First-principles data

In the lab, LiBr (Fm-3m) shows a volume of 20.81 Å³/atom (diffraction). With GGA-PBEsol, we obtain for lithium bromide (LiBr) (space group Pm$\bar{3}$m, no. 221) a V/N of 21 Å³/atom. Measurements on Rh (Fm-3m) find a volume of 13.75 Å³/atom (diffraction). With SCAN, we obtain for face-centered cubic elemental rhodium a V/N of 14 Å³/atom.